Simulation summary

Within PBE0@PBE, WMoSe4 (P-6m2) (+2.4% shear strain between [1-100] and [11-20]) is found to have a calculated band gap of 1.85 eV. Measurements on Mo0.5W0.5Se2 (monolayer, P63/mmc) find an optical gap of 1.63 eV (monolayer, 12 K, photoluminescence). 6H-SiC (initialized in form 2 of P63mc) was studied in HSE06, where its calculated band gap equals 2.98 eV. As measured, SiC (P63mc) has a band gap of 3.02 eV (6H, indirect). Within GW (G₀W₀@PBEsol), Cu2InAlO4 (P-3m1) (cell parameters taken from Cu2InGaO4) is found to have a calculated band gap of 1.56 eV. Within PBE, Zn3S2Se (P3m1) (at 6 GPa) is found to have a calculated band gap of 1.90 eV. Ag5NiSn2 (Pm) (+3.6% (100) biaxial strain, out-of-plane dimension fixed) was studied in PBE, where its calculated band gap equals 0.00 eV. HfNbN2 (I41/amd) was studied in LDA, where its calculated band gap equals 0.00 eV. Within HSE06@PBE, hexagonal La2O3 is found to have a calculated band gap of 5.69 eV. Measurements on it find a band gap of 6.0 eV (indirect, approximate). Within HSE06+D3(BJ), a nanosheet of BiPN2F2 is found to have a calculated band gap of 3.71 eV. Within GW (G₀W₀@PBE), TiRuTe (F-43m) is found to have a calculated band gap of 1.14 eV. Within PBEsol0, Ga3AsSb2 (I-4m2) (uniaxial [001] strain of +2.4%) is found to have a calculated band gap of 1.19 eV. Hf3SiO8 (P2/m) was studied in B3LYP, where its calculated band gap equals 4.90 eV. monoclinic Se (P2_1/c) (-1% equibiaxial strain in (001)) was studied in HSE06@PBE, where its calculated band gap equals 1.93 eV. In the lab, unstrained Se (β, P21/c) shows a band gap of 1.74 eV. Within PBEsol, AuAgGa2 (Fm-3m) is found to have a calculated band gap of 0.00 eV. Within HSE06@PBE, Ge5SiN8 (R-3m) (+3% biaxial strain in the (0001) plane) is found to have a calculated band gap of 2.84 eV. ordered PtGe0.375Si0.625 (Cm) (cell parameters taken from Ni8Ge3Si5) was studied in PBEsol, where its calculated band gap equals 0.00 eV. Within GW (G₀W₀@PBE), ordered Ga0.5Al0.5N (P3m1) (P = 0.5 GPa) is found to have a calculated band gap of 4.09 eV. Within PBEsol, γ′-Ni3Al (Pm-3m) is found to have a calculated band gap of 0.00 eV. Measurements on it find a band gap of 0 eV (Cu3Au type, a metal, no gap). ordered Sn0.4375Si0.5625 (R3m) (-4.5% equibiaxial strain in (0001)) was studied in PBEsol, where its calculated band gap equals 0.00 eV. Cu2Mn2AsSb (P4mm) (uniaxial [001] strain of -2.4%) was studied in PBEsol (remark: not the ground state), where its calculated band gap equals 0.00 eV. Within vdW-DF2, Sr2TiPbO6 (I4/m) is found to have a calculated band gap of 1.65 eV. Within rev-vdW-DF2, Zr3S4Se2 (P3m1) is found to have a calculated band gap of 0.41 eV. NbSnSe2Te2 (P2/m) (cell parameters taken from NbPtSe2Te2) was studied in rSCAN, where its calculated band gap equals 0.00 eV. rhombohedral Sb (R-3m) (-3% equibiaxial strain in (10-10)) was studied in PBE, where its calculated band gap equals 0.00 eV. Measurements on unstrained Sb (amorphous) find a band gap of 0.1 eV. HfVCN (P3m1) was studied in rev-vdW-DF2, where its calculated band gap equals 0.00 eV.